First-principles data

Formula	Space group	Case	Theory	Remark	Result	expt.
BiMnCa2O6	C2/m	-2.4% axial strain in the [010] direction	DFT-PBEsol	-	volume 12 A^3/atom	-
ReTa2S6	Cm	-	rVV10	-	volume 19 A^3/atom	-
Zr2N2Te	Immm	+2% biaxial strain parallel to (001)	DFT-HSE06	-	volume 20 A^3/atom	-
CrSeBr	C2/m	-	PBEsol+DMFT	-	largest long-lived d-shell local moment in the paramagnetic state 3.266 Bohr magnetons; max. d-shell μ_inst 3.463 Bohr magnetons	-
Ba2Li4Sn2SeS5Te2	Cm	-	HLE16	-	calculated Eg 2.1 eV	-
Zn3HgS4	P3m1	+2% (0001) biaxial strain, out-of-plane dimension fixed	DFT-r2SCAN	without LO-TO splitting	highest optical phonon frequency at Γ 324 cm⁻¹	-
CO2-III	Cmce	at 4 GPa	rev-vdW-DF2	without LO-TO splitting	highest optical phonon frequency at Γ 2367 cm⁻¹	CO2 (alpha-CO2 (cubic), Pa-3): highest zone-centre phonon 2344 cm⁻¹ (film, 65 K, infrared transmission spectroscopy)
InCoHf2	P4/mmm	-	DFT-r2SCAN	-	magnetic moment 0.3 μ_B/atom	-